Calculated properties

Task: estimate the N12 result for Ga3BN2P2 in Pm.
Answer: calculated energy gap 0.00 eV

Q: What does hybrid DFT (HSE06) give for Sr2Ca2AsS2Cl in Imm2?
A: The calculated energy gap is 1.90 eV.

Task: estimate the HSE12s+SOC result for TaSi in P-6m2.
Answer: calculated energy gap 0.00 eV

Task: estimate the DD-r2SCANH result for ordered Cd0.25Zn0.75S in Amm2.
Answer: calculated energy gap 3.39 eV
Experimentally, Cd0.25Zn0.75S (alloy, P63mc) has a band gap of 3.2 eV (film, optical absorption).